Task: estimate the DFT-HSE06 result for the Nb-Ag compound Nb₂Ag in P4/nmm, tetragonal.
Answer: density of states N(E) averaged over approximately E_F ± 0.2 eV 0.560 states/eV per atom

Q: What does OFR2 give for NbWCN in Pmn2₁, orthorhombic?
A: The density of states N(E) averaged over approximately E_F ± 0.2 eV is 0.122 states/eV per atom.

Q: What does DFT-PBEsol give for Cs₅CuSb₂ (cesium copper antimonide) in R3̄m, rhombohedral (remark: without LO-TO splitting)?
A: The top zone-centre optical mode is 239 1/cm.

Task: estimate the DFT-r2SCAN result for the Nb-Cu-Ag-Al compound Nb₄CuAgAl₆ in C2/m, monoclinic.
Answer: average distance from the Nb site to its 12 nearest neighbors 2.838 Å

Task: estimate the DFT (LDA) result for Pb₃HgSeTe₃ in Amm2, orthorhombic (remark: without LO-TO splitting).
Answer: top zone-centre optical mode 142 1/cm

Q: What does PET-MAD-S 1.6 (machine-learned potential) give for AlB4N5 in I-4 (+3% biaxial strain in the (001) plane)?
A: The volume is 7 Å^3/atom.

Task: estimate the DFT-HSE06 result for ZnPbF₆ (zinc lead fluoride) in R3̄, rhombohedral.
Answer: calculated minimum vertical band gap 4.014 eV

Q: What does DFT-PBEsol give for Pb₄Se₂STe in Cm, monoclinic?
A: The E_f is -0.5 eV per atom.

Q: What does DFT-PBEsol give for the Sr-Ni-Au-Cd compound SrNiAuCd in R3m, rhombohedral?
A: The wavenumber of the lowest-lying optical phonon at the Brillouin zone centre (negative if imaginary) is 70.09 1/cm.

Task: estimate the WC result for Er₃InO (erbium indium oxide) in Pm3̄m, cubic.
Answer: maximum site-projected spin moment 2.392 μB

Q: What does rVV10 give for orthorhombic SiS₂ (+1.5% uniaxial deformation along [100]) (remark: doubtful: it relaxed to a cell whose proportions differ from the given one's by over 8%; without LO-TO splitting)?
A: The top zone-centre optical mode is 589 1/cm.
As measured, unstrained SiS2 (bulk chain structure of edge-sharing tetrahedra, Ibam) has a highest zone-centre phonon of 630 cm⁻¹ (Raman).

Q: What does GW (G0W0 from PBEsol) give for the Al-Au compound AlAu₃ in Pm3̄m, cubic?
A: The density of states N(E) averaged over approximately E_F ± 0.2 eV is 0.317 states/eV per atom and the average Fermi velocity is 11.41 10⁵ m/s.